Calculated properties

| Compound | Symmetry | System | Functional | Remark | Result | expt. |
|---|---|---|---|---|---|---|
| W | Im-3m | -1.5% biaxial strain in the (110) plane | PBEsol | - | volume 15.4 Å³ per atom | unstrained W (Im-3m): volume = 15.85 Å³/atom (diffraction) |
| CuIn2GeO6 | P-6m2 | - | r2SCAN | - | net moment 0.12 μB per atom | - |
| zinc-blende boron phosphide | - | - | HSEsol | - | calculated band gap 1.91 eV | band gap = 2.0 eV (adamantine, 300 K) |
| AlGaPAs | R3m, #160 | -0.5% biaxial strain in the (11-20) plane | rSCAN | - | calculated smallest direct gap 1.800 eV | - |
| polar orthorhombic zirconium dioxide | - | - | PBEsol | - | density 6.119 g/cm³; mean distance to the nearest neighbour 2.060 Å; lattice constant a 5.247 Å; lattice constant b 5.039 Å; lattice constant c 5.060 Å; shortest distance from Zr to another atom 2.029 Å | a = 5.26, b = 5.068, c = 5.077 Å (diffraction, on the paper's own axes); ZrO2 (phase not stated): density = 6.1 g/cm³ (structural zirconia ceramic) |
| CoFeB | Fmmm, #69 | - | LDA | - | density of states within about 0.2 eV of the Fermi level 0.868 states/eV per atom; spin polarisation near the Fermi level -23.67 %; largest spin moment on one atom 1.830 μB | - |
| CdFeO2 | P4/mmm | - | PBEsol | - | net moment 0.81 μB per atom | - |
| Ni4CoSi10 | Immm, #71 | -1.2% biaxial strain in the (001) plane | PET-OMat-S (machine-learned potential) | - | volume 13.0 Å³ per atom | - |
| Fe2AsBr | P-6m2, #187 | - | PBEsol | - | lattice constant a 3.604 Å; lattice constant c 5.835 Å; density 6.744 g/cm³; mean distance to the nearest neighbour 2.403 Å | - |
| Sc2InGaO6 | P-6m2 | - | PBE | - | calculated band gap 2.22 eV | - |
| PbSiP2 | P3m1, #156 | - | PBE | doubtful: it includes the strain energy of another functional's geometry | energy of formation 0.03 eV per atom | - |
| GaAlO3 | R32 | at 7.5 GPa | PET-OMAD-S (machine-learned potential) | - | lowest optical phonon at the zone centre (negative if imaginary) 200.8 cm⁻¹ | - |
| CoNi2Cu | R3m | - | PBEsol | doubtful: it includes the strain energy of another functional's geometry | energy of formation 0.06 eV per atom | - |
| Ga4AlP2Bi3 | R3m | - | PET-OMat-S (machine-learned potential) | without LO-TO splitting | top optical phonon 398 cm⁻¹ | - |
| TiSn2S3Se3 | P3m1, #156 | - | PBE+D3(BJ) | - | energy of formation -0.69 eV per atom | - |
| GaInSe2 | P4/mmm, #123 | - | r2SCAN | - | energy of formation -0.46 eV per atom | - |
| LuTiTeO6 | P312 | - | MACE-MPA-0 (machine-learned potential) | - | energy of formation -2.55 eV per atom | - |
| Ta2MoCN2 | Amm2 | +1.2% shear strain between [001] and [100] | r2SCAN | - | density of states within about 0.2 eV of the Fermi level 0.166 states/eV per atom; energy relative to the unstrained cell 0.916 meV/atom; shear stress 2.138 GPa | - |
| PtHfSe4 | C2/m, #12 | +1% biaxial strain in the (100) plane | HSEsol | - | calculated smallest direct gap 1.161 eV | - |
| perovskite cesium calcium fluoride | - | +3% biaxial strain in the (001) plane, other dimensions held | PET-OMAD-S+D3(BJ) (machine-learned potential) | - | energy relative to the unstrained cell 12.79 meV/atom; mean in-plane stress, positive in tension 3.547 GPa | - |
| SiSn | P3m1, #156 | - | PBEsol | - | volume 26.8 Å³ per atom | - |
| AlGaAsSb | Pmm2, #25 | - | PBE | - | volume 26.8 Å³ per atom | - |
| MoTiSi4 | Amm2, #38 | +1.2% biaxial strain in the (100) plane | PBEsol | - | volume 14.0 Å³ per atom | - |
| ZnMn2CdTe4 | Cm, #8 | -2% biaxial strain in the (001) plane | PBEsol | - | net moment 1.25 μB per atom | - |